BeZn2Se2Te (P3m1), +0.75% biaxial strain in the (10-10) plane by hybrid DFT (HSE06) -> CBM effective mass 0.16 mₑ
GaRu3Ge2 (P6/mmm), P6/mmm ordering, 30% unlike pairs by hybrid DFT (HSE06) (remark: doubtful: it includes the strain energy of another functional's geometry) -> E_form -0.06 eV/atom
AgMo3 (Pm-3n) by LAK -> density of states within about 0.2 eV of the Fermi energy 0.730 states/eV per atom
Co3Ir3Nb2 (P-6m2) by mTASK -> total magnetic moment per atom 0.48 μB/atom
InHBr2 (I4/mcm) by hybrid DFT (HSE06) -> bulk modulus K 14 GPa
C30H36Br2N2O4 (P-1), at 1 GPa by rVV10 (remark: doubtful: the cell isn't fully relaxed; without LO-TO splitting) -> highest Γ-point phonon frequency 3133 cm⁻¹
K2LiAs (Cmcm) by DFT (r2SCAN) -> E_form -0.59 eV/atom
C14H10N4Te4 (P-1), pressurized to 1 GPa by rVV10 -> density of states within about 0.4 eV of the Fermi energy 0.127 states/eV per atom
Cu2Al3 (P-3m1), +1.6% uniaxial strain along [1-100] by DFT (r2SCAN) -> density of states within about 0.2 eV of the Fermi energy 0.224 states/eV per atom, ΔE vs. the undeformed cell 1.540 meV/atom, stress along the uniaxial loading direction (positive for tension) 2.206 GPa
Al5GaB2N8 (P3m1) by PET-OMat-S (machine-learned potential) -> wavenumber of the lowest-lying optical phonon at the Brillouin zone centre (negative if imaginary) 81.24 cm⁻¹
CuLa3O6 (P2/m) by DFT (r2SCAN) -> cell parameter a 3.977 angstrom, lattice constant b 5.607 angstrom, c lattice constant 6.847 angstrom, mass density 6.449 g/cm^3, average nearest-neighbor distance 2.103 angstrom, lattice parameter β (conventional cell) 103.7 °
MgCdCl2 (C2/m) by DFT (LDA) (remark: doubtful) -> CBM effective mass 0.18 mₑ
ZnCoBa2Se6 (Fm-3m) by DFT (r2SCAN) -> mass density 5.885 g/cm^3, average nearest-neighbor distance 2.649 angstrom, cell parameter a 9.950 angstrom, average distance from the Co site to its 6 nearest neighbors 2.414 angstrom
NiAu5As (P4/mmm) by DFT (r2SCAN) -> mass density 14.96 g/cm^3, average nearest-neighbor distance 2.756 angstrom, cell parameter a 4.052 angstrom, c lattice constant 7.560 angstrom, average distance from the Au site to the atoms in its nearest-neighbour shell 2.818 angstrom
MnP-type IrSi (Pnma), +0.5% equibiaxial strain in (001) by DFT (r2SCAN) -> cell parameter a 5.573 angstrom, lattice constant b 3.285 angstrom, c lattice constant 6.236 angstrom, mass density 12.82 g/cm^3, average nearest-neighbor distance 2.410 angstrom, min. Ir–1NN distance 2.410 angstrom [experiment: IrSi (Pnma): a = 5.558, b = 3.211, c = 6.273 Å (diffraction, on the paper's own axes); unstrained IrSi (MnP type, Pnma): density = 13.067 g/cm³ (X-ray density)]
Be2Hg2MgTe5 (R3m), pressurized to 2 GPa by hybrid DFT (HSE06) -> calculated direct band gap 1.459 eV
Sn4SSe2Te (I-4m2), same cell size and shape as Pb4SSe2Te by DFT-PBEsol -> calculated electronic band gap 0.00 eV
AgAlSe2 (I4/mcm) by hybrid DFT (HSE06) (remark: doubtful) -> calculated electronic band gap 1.11 eV [experiment: AgAlSe2 (chalcopyrite, I-42d): band gap = 2.55 eV]
LaPS (Pnma), +1.5% uniaxial strain parallel to [100] by hybrid DFT (HSE06) -> V/N 23.1 Å^3/atom
Zn3GeS2Se2 (Cmmm) by DFT (r2SCAN) -> V/N 18.3 Å^3/atom
Ni4PtRuSi6 (Pmm2) by OFR2 -> calculated electronic band gap 0.00 eV
RuZr4Si4 (C2/m) by DFT (r2SCAN) -> E_form -0.98 eV/atom
RbAg2PS4 (I-42m) by DFT-PBEsol (remark: without LO-TO splitting) -> highest Γ-point phonon frequency 513 cm⁻¹
BiIn3Ni2 (Fmm2), same cell size and shape as Ag2In3Bi by WC -> density of states within about 0.2 eV of the Fermi energy 0.661 states/eV per atom